Calculated properties

* monoclinic Tb4As2Se3 in Cm, elements: metals: r2SCAN+rVV10 (remark: another defect is cheaper) lowest E_f (antisite pair) 4.95 eV
* tetragonal BaLaPd4GeSi3 in P4/nmm: DFT (PBEsol) crystal density 7.39 g cm⁻³, electronic density of states at the Fermi level N(EF) 0.50 per eV per atom
* monoclinic YAl3Te6(20-1) slab in P2/m: r2SCAN+rVV10 (remark: perhaps lowered by a distortion) surface energy γ 0.4 J m⁻²
* Ti2AgCd in P4mm: r2SCAN meta-GGA crystal density 7.34 g cm⁻³, energy above the convex hull of competing phases 7 meV per atom, cohesive energy 3.39 eV atom⁻¹, electronic density of states at the Fermi level N(EF) 0.57 per eV per atom
* hexagonal Rb2Sc6Te9 in P-62m: r2SCAN+rVV10 crystal density 4.82 g cm⁻³, energy above the convex hull of competing phases 19 meV per atom, cohesive energy 4.35 eV atom⁻¹, electronic density of states at the Fermi level N(EF) 0.41 per eV per atom
* orthorhombic La3Co4Si2B2Br in Amm2: DFT (PBEsol) volume per atom 17 Å³ per atom
* tetragonal diruthenium trisilicide: r2SCAN meta-GGA crystal density 6.92 g cm⁻³, energy above the convex hull of competing phases 27 meV per atom, cohesive energy 5.92 eV atom⁻¹ [measured: density 6.96 g/cm³ (tetragonal, 300 K)]
* cubic Zr6Pd16Ge7 in Fm-3m: r2SCAN meta-GGA shear modulus G 63 GPa, Young's modulus of elasticity 169 GPa
* Ba2Sc2O5 in P4/mmm, (001) surface: r2SCAN meta-GGA surface energy γ 0.8 J m⁻²
* trigonal Li13W15N28 in P-3: r2SCAN meta-GGA crystal density 10.12 g cm⁻³, energy above the convex hull of competing phases 37 meV per atom, cohesive energy 5.66 eV atom⁻¹, electronic density of states at the Fermi level N(EF) 0.36 per eV per atom
* monoclinic Sr2Ca2NiFeMo2O12 in P2_1/c: r2SCAN meta-GGA bulk modulus K 158 GPa
* tetragonal Ru3Al2Ge2 in I4/mmm: r2SCAN meta-GGA crystal density 8.62 g cm⁻³, energy above the convex hull of competing phases 49 meV per atom, cohesive energy 5.33 eV atom⁻¹, electronic density of states at the Fermi level N(EF) 0.29 per eV per atom
* Sc2TeS2 in Immm: HSE06 hybrid DFT calculated smallest direct gap 2.07 eV
* Ir2GeSb in P21/m: r2SCAN meta-GGA bulk modulus K 178 GPa
* L12 Ni3Ge: r2SCAN+rVV10 crystal density 9.46 g cm⁻³, energy above the convex hull of competing phases -42 meV per atom, cohesive energy 4.96 eV atom⁻¹, electronic density of states at the Fermi level N(EF) 0.53 per eV per atom
* hexagonal Hf3Cd2N2 in P6_3/mmc: r2SCAN meta-GGA formation energy -1.1 eV atom⁻¹
* rhombohedral La3AsTe3 in R3c: r2SCAN+rVV10 bulk modulus K 58 GPa
* WP2 in C2/m: r2SCANh volume per atom 15 Å³ per atom [measured: volume 14.60 Å³/atom (diffraction)]
* calcite-type InBO3 in R-3c: HSE06 hybrid DFT calculated smallest direct gap 5.21 eV, calculated electronic band gap Eg with SOC included 4.71 eV, crystal density 5.50 g cm⁻³, energy above the convex hull of competing phases -81 meV per atom [measured: band gap 5.3 eV (calcite type, powder)]
* ScRh3Ge2 in Imma: DFT-LDA bulk modulus K 164 GPa
* trigonal CuMo3Te6 in P3m1: r2SCAN+rVV10 volume per atom 24 Å³ per atom
* cubic Ca9Sn7Se16 in Pm-3n: r2SCAN+rVV10 crystal density 4.81 g cm⁻³, cohesive energy 4.22 eV atom⁻¹
* Bi2In3O5F5 in P-1: r2SCAN meta-GGA bulk modulus K 106 GPa
* rhombohedral Tl2SrSe2 in R-3m: r2SCAN meta-GGA magnetic moment per atom 0.0 μ_B/atom
* Ba3SiO5 in I4/mcm: r2SCAN meta-GGA calculated smallest direct gap 4.03 eV
* MgSnP2 in I-42d, Li on Mg's site: the study of a defect (r2SCAN, against HSE06's band edges) formation energy of the defect with the Fermi level at mid-gap, under growth conditions that favour it 0.76 eV
* triclinic Mg11Cd6Zn12GeSe30(1-33) slab in P1: r2SCAN meta-GGA surface energy γ 0.4 J m⁻²
* orthorhombic PdGe2 in Cmce: r2SCAN meta-GGA crystal density 8.01 g cm⁻³, energy above the convex hull of competing phases 136 meV per atom, cohesive energy 4.09 eV atom⁻¹, electronic density of states at the Fermi level N(EF) 0.34 per eV per atom
* hexagonal Ti2W2AlC3 in P6_3/mmc: r2SCAN meta-GGA formation energy -0.6 eV atom⁻¹
* ZrAs2 in P4/nmm, (001) surface: r2SCAN meta-GGA adsorption energy of CO calculated with the r²SCAN functional -0.62 eV
* rhombohedral Ca7La16Sn8GeO48 in R3: HSE06 hybrid DFT magnetic moment per atom 0.0 μ_B/atom
* trigonal Sr2LaIn5As6 in P3m1: r2SCAN+rVV10 formation energy -0.9 eV atom⁻¹